Calculated properties

1. Cs2SO4 (Pnma): PET-OMat (a learned potential that was trained on PBE), at its own relaxed structure and not DFT's formation energy -1.88 eV/atom; vs lab value: formation enthalpy = -1442.4 kJ/mol (298.15 K, solution calorimetry cycle)
2. kagome Fe3Sn2 (R-3m): vdW-DF-cx formation energy -0.01 eV/atom
3. WOCl4 (I4): HSE06 (remark: without LO-TO splitting) highest zone-center phonon frequency 891 cm-1
4. HoVO4 (I4_1/amd): HSE06+D3 lattice constant a 7.037 Å, lattice constant c 6.205 Å; vs lab value: a = 7.122, c = 6.289 Å (tetragonal zircon type, 300 K, powder XRD)
5. BiCu3S3 (P212121): r2SCAN+D3 highest phonon at Γ with LO-TO splitting 361 cm⁻¹
6. YAG (Y3Al5O12): PBEsol (remark: the highest of several) LO phonon at Γ 836 cm⁻¹
7. LiF (Fm-3m), on the r2SCAN structure: AFQMC (remark: in a supercell of 8 atoms, carried to the infinite crystal by the RPA) volume 8.0 Å³/atom; vs lab value: volume = 8.17 Å³/atom (diffraction)
8. cubic Ag3PO4: B3LYP calculated band gap 2.10 eV
9. gamma(H)-Bi2MoO6: HSE06+D3 (remark: D3 may have made this false) lattice constant a 17.105 Å, lattice constant b 22.308 Å, lattice constant c 5.544 Å, cell angle β 90.43 degrees
10. orthorhombic PdSe2, using the r²SCAN-relaxed structure: G0W0@HSE06 calculated band gap 1.18 eV; vs lab value: band gap = 0.5 eV (layered pentagonal, optical transmission and reflection)
11. EuMnO3 (Pnma): rVV10 net magnetic moment 0.61 μB/atom
12. cristobalite-type BPO4 (I-4): LDA lattice constant a 4.312 Å, lattice constant c 6.623 Å; vs lab value: a = 4.332, c = 6.64 Å (high-cristobalite type, X-ray diffraction)
13. perovskite RbMnF3 (Pm-3m): revPBE+D3 formation energy -2.55 eV/atom
14. ScAg2 (I4/mmm): r2SCANh lattice constant a 3.529 Å, lattice constant c 8.926 Å; vs lab value: a = 3.519, c = 8.992 Å (MoSi2 type)
15. Y3Fe5O12 (Ia-3d): r2SCAN0 volume 11.7 Å³/atom; vs lab value: volume = 11.85 Å³/atom (diffraction)
16. SbSeI (Pnma): MS2 volume 32.8 Å³/atom; vs lab value: volume = 31.15 Å³/atom (diffraction)